DFT results

compound; space group; method; remark; result; experimental value
CdCN2; No. 166; B3LYP; -; "theoretical smallest direct gap 3.89 eV; calculated density 4.60 g cm⁻³; formation energy ΔE_cp relative to the most competing phases 87 meV per atom"; -
In2MgSe4; No. 166; HSE06+D3; -; "theoretical smallest direct gap 1.39 eV; theoretical fundamental gap including spin–orbit effects 1.26 eV; calculated density 5.19 g cm⁻³; formation energy ΔE_cp relative to the most competing phases -6 meV per atom"; -
Ba4Nb2WO12; R-3m; r2SCAN; -; theoretical smallest direct gap 3.16 eV; -
Pr2TeO6; P212121; HSE06; 4f levels left out; "theoretical smallest direct gap 5.07 eV; theoretical fundamental gap including spin–orbit effects 5.01 eV"; band gap 3.7 eV (powder, diffuse reflectance)
Hg2Cd2ZnSe5; I-4m2; r2SCAN+rVV10; -; theoretical smallest direct gap 0.28 eV; -
ScBi7Ca12Ge12O48; No. 148; r2SCANh; -; "theoretical smallest direct gap 4.04 eV; theoretical fundamental gap including spin–orbit effects 3.52 eV; calculated density 5.62 g cm⁻³; formation energy ΔE_cp relative to the most competing phases 39 meV per atom"; -
SrTlO2; No. 65; HSE06; -; "theoretical smallest direct gap 1.67 eV; theoretical fundamental gap including spin–orbit effects 0.67 eV"; -
Zn2LaPN4; No. 152; HSE06; -; "theoretical smallest direct gap 3.81 eV; theoretical fundamental gap including spin–orbit effects 3.54 eV; calculated density 6.14 g cm⁻³; formation energy ΔE_cp relative to the most competing phases -90 meV per atom"; -